Simulation summary

With GGA-PBE, we obtain for A15 triniobium aluminide (-0.5% uniaxial strain along [110]) (remark: doubtful: the cells may differ in a second way, such as a distortion that only some of them made, so their differences needn't come from the stated change) a mean atomic volume of 17.5 Å3/atom.
With PET-OMAD-S (machine-learned potential), we obtain for nickel diarsenide [C2/c] (+3% uniaxial strain along [001], other dimensions held) a lowest zone-centre optic mode frequency (negative when imaginary) of 35.02 cm⁻¹.
Calculations on Br$_{3}$Cl$_{3}$LaY [P-6] (+0.75% biaxial strain in the (0001) plane) with GGA-PBE yield a mean atomic volume of 28.3 Å3/atom.
With GGA-PBE, we obtain for SnGeO4 [Cmmm] (+1.5% uniaxial strain along [010], other dimensions held) a strain energy of 2.655 meV atom⁻¹ and a σ (uniaxial, tension positive) of 5.467 GPa.
When AgBr (Fm-3m) is measured, the shear modulus is 8.8 GPa, the Young's modulus is 24.7 GPa, the Poisson's ratio is 0.399 (rock salt, single crystal, 300 K, Hill average of measured single-crystal constants, ultrasonic pulse) and the longitudinal speed of sound is 2.9 km/s. Calculations on B1 silver(I) bromide (started as P21/m) with PET-OMAD-S (machine-learned potential) yield a polycrystalline shear modulus in the Voigt-Reuss-Hill approximation of 9.47 GPa, a VRH-averaged elastic modulus E of 26.73 GPa, a relative energy (rocksalt phase = 0) of -0.32 meV atom⁻¹, a Poisson's ratio (Hill) of 0.412, a longitudinal wave velocity of the polycrystalline aggregate of 3.048 km/s and a shear sound speed (polycrystalline) of 1.178 km/s.
Measurements on unstrained SiC (3C, F-43m) find an electronic permittivity of 6.38 (298 K). Measurements on unstrained SiC (phase not stated) find a size of the birefringence of 0.043 (single crystal, at 589 nm). Measurements on unstrained SiC (β, F-43m) find a refractive index of 2.647 (at 589 nm). With GGA-PBEsol, we obtain for beta-silicon carbide (-2% biaxial strain in the (111) plane) a lowest zone-centre optic mode frequency (negative when imaginary) of 802.8 cm⁻¹, a mean clamped-ion dielectric constant of 6.991, a polarization-averaged long-wavelength refractive index of 2.644 and a birefringence (n$_{e}$ − n$_{o}$) of 0.034.
With PBE+D3(BJ), we obtain for ClNbP [P3m1] a mean atomic volume of 18.8 Å3/atom.
Calculations on CGe$_{3}$Si$_{4}$ [Amm2] (-0.8% uniaxial strain along [010]) with PBE+D3(BJ) (remark: doubtful) yield a mean density of states in a window of roughly ±0.2 eV centred on E$_{F}$ of 0.108 states/eV per atom.
With vdW-DF2, we obtain for O'3-sodium nickelate [C2/m] (remark: not the ground state) a net magnetic moment μ of 0.00 μB per atom.
Experimentally, TiN (Fm-3m) has a shear modulus of 210 GPa (polycrystal, 298 K), a Young's modulus of 440 GPa, a C11 of 625 GPa (cubic) and a C12 of 165 GPa (cubic). Calculations on rock-salt TiN [Fm-3m] with GGA-PBE yield a mean density of states in a window of roughly ±0.2 eV centred on E$_{F}$ of 0.428 states/eV per atom, an average electron speed at the Fermi level of 6.964 10⁵ m/s, a polycrystalline shear modulus in the Voigt-Reuss-Hill approximation of 188.2 GPa, a VRH-averaged elastic modulus E of 460.6 GPa, an elastic tensor component C$_{11}$ of 581.9 GPa and an elastic tensor component C$_{12}$ of 125.3 GPa.
Calculations on alpha-TeO2 [P41212] (-2.4% uniaxial strain along [110]) with GGA-PBEsol yield a strain energy of 3.734 meV atom⁻¹ and a σ (uniaxial, tension positive) of -3.203 GPa.
Calculations on K3Ca2Cl7 [I4/mmm] with MACE-MPA-0 (machine-learned potential) yield a formation energy from the elements of -2.28 eV per atom.
Experiment gives WSi2 (hexagonal, P6222) a band gap of 0.4 eV (film, from temperature dependence of resistivity, resistivity versus temperature). With HSE, we obtain for hexagonal tungsten disilicide [P6$_{2}$22] a theoretical energy band gap of 0.44 eV.
Calculations on Co$_{6}$MoW [P-6m2] with TPSS yield a mean density of states in a window of roughly ±0.2 eV centred on E$_{F}$ of 0.649 states/eV per atom, a spin polarization around the Fermi energy of -15.96 % and a maximum local spin moment of 0.408 μB.
With r²SCAN, we obtain for NiSi$_{6}$Ti$_{2}$ [I4/mmm] a formation energy from the elements of -0.36 eV per atom.
Calculations on GeMoSi$_{7}$W$_{3}$ [I4mm] (-1.5% biaxial strain in the (110) plane) with GGA-PBE yield a perpendicular strain ε$_{⊥}$ along the (110) normal of 0.787 %.
With PET-MAD-S 1.6 (machine-learned potential), we obtain for C$_{2}$NbTa [P4/mmm] a polycrystalline shear modulus in the Voigt-Reuss-Hill approximation of 134.1 GPa, a VRH-averaged elastic modulus E of 337.8 GPa, an elastic tensor component C$_{11}$ of 401.8 GPa, an elastic tensor component C$_{12}$ of 231.8 GPa, an elastic tensor component C$_{13}$ of 67.74 GPa and an elastic tensor component C$_{33}$ of 574.8 GPa.
Calculations on CoPtNi2Si4 [Pm] (+1% biaxial strain in the (010) plane) with GGA-PBE yield a mean density of states in a window of roughly ±0.4 eV centred on E$_{F}$ of 0.300 states/eV per atom, a strain energy of 1.231 meV atom⁻¹ and an avg. in-plane stress (+ = tension) of 1.679 GPa.
Calculations on a sheet of BiSbSTe2 (+1.5% biaxial strain in its plane) with GGA-PBEsol yield an average nearest-neighbor distance of 2.962 Å, an out-of-plane distance between the outermost atoms of 6.789 Å, a smallest first-neighbour distance of sulfur of 2.916 Å and a longest S bond length in the first coordination shell of 2.980 Å.
In the lab, ZnTe (F-43m) shows a Debye temperature of 225 K (from low-temperature elastic constants, on a single crystal). Calculations on zinc telluride [P6$_{4}$22] with GGA-PBEsol yield a θ$_{D}$ from elastic constants of 242.9 K.
With PBE+D3, we obtain for anti-Ruddlesden-Popper Sr4P2O [I4/mmm] (+3% biaxial strain in the (001) plane) a theoretical minimum direct energy gap of 1.258 eV.
With GGA-PBEsol, we obtain for sodium lanthanum titanate [Amm2] (+2.4% biaxial strain in the (010) plane) a strain energy of 13.16 meV atom⁻¹ and an avg. in-plane stress (+ = tension) of 7.324 GPa.
With DFT-LDA, we obtain for YScAl2N4 [P4/mmm] an electron effective mass of 0.25 m_0.
With HSE03, we obtain for Ag$_{2}$CoO$_{4}$Sn [C2/m] (spins ferromagnetic) a maximum local spin moment of 2.628 μB.